{"formula": "pyrite ferrous disulfide", "sg": "Pa-3", "xc": "vdW-DF2", "spin magnetic moment μ_S on the iron atom [μB]": 0.00}
{"formula": "hexagonal perovskite Ba5Nb4O15", "xc": "PBEsol", "atomic volume [Å^3/atom]": 14.1, "observed": "volume = 14.28 Å³/atom (298 K, diffraction)"}
{"formula": "CaB6", "sg": "Pm-3m", "xc": "vdW-DF2", "bulk modulus [GPa]": 147, "observed": "bulk modulus = 170 GPa (powder, synchrotron XRD in a diamond anvil cell at room temperature)"}
{"formula": "TaFe2", "sg": "P6_3/mmc", "xc": "BEEF-vdW", "E_form [eV per atom]": -0.16, "observed": "formation enthalpy = -57.8 kJ/mol"}
{"formula": "tetragonal potassium acid fluoride", "xc": "HSE06+D3", "remark": "without LO-TO splitting", "highest optical phonon frequency at Γ [cm^-1]": 1418, "observed": "highest zone-centre phonon = 1450 cm⁻¹ (infrared absorption between 90 and 293 K)"}
{"formula": "spherocobaltite (cobaltous carbonate)", "xc": "optB88-vdW", "spin magnetic moment μ_S on the cobalt atom [μB]": 2.47}
{"formula": "orthorhombic ZnSiN2", "sg": "Pna21", "case": "on the r2SCAN structure", "xc": "PBE0", "calculated minimum direct energy gap [eV]": 5.90}
{"formula": "PtPb", "sg": "P6_3/mmc", "xc": "r²SCAN", "E_form [eV per atom]": -0.30, "observed": "formation enthalpy = -69.39 kJ/mol (high-temperature direct synthesis calorimetry)"}
{"formula": "pyrochlore yttrium dititanate", "xc": "revPBE+D3", "top Γ-point phonon frequency ν_max with the long-range dipole-dipole (LO-TO) correction [cm^-1]": 772}
{"formula": "Lu5Sn3", "sg": "P63/mcm", "xc": "BEEF-vdW", "atomic volume [Å^3/atom]": 26.8}
{"formula": "Cs2SO4", "sg": "Pnma", "xc": "SCAN", "unit-cell edge length a [Å]": 8.257, "cell length b [Å]": 6.230, "unit-cell edge length c [Å]": 10.890, "observed": "a = 8.239, b = 6.256, c = 10.937 Å (diffraction, on the paper's own axes)"}
{"formula": "LiGaS2", "sg": "Pna21", "xc": "r²SCAN+rVV10", "energy of cohesion [eV per atom]": 3.89}
{"formula": "Pb2Nb2O3(SeO3)4", "sg": "C2/c", "xc": "LDA", "E_form [eV per atom]": -1.72}
{"formula": "EuB6 (europium hexaboride)", "sg": "Pm-3m", "xc": "PBEsol", "spin magnetic moment μ_S on the europium atom [μB]": 6.65}
{"formula": "Ca12Al14O33 (dodecacalcium hepta-aluminate)", "sg": "I-4", "xc": "r²SCAN", "E_form [eV per atom]": -3.30, "observed": "Ca12Al14O33 (I-43d): formation enthalpy = -4617 kcal/mol (298 K)"}
{"formula": "fergusonite lanthanum orthoniobate", "xc": "HSEsol", "calculated bandgap [eV]": 5.18, "observed": "optical gap = 4.35 eV (from a fit that allows for excitons, at an unstated temperature, by diffuse reflectance, on a powder)"}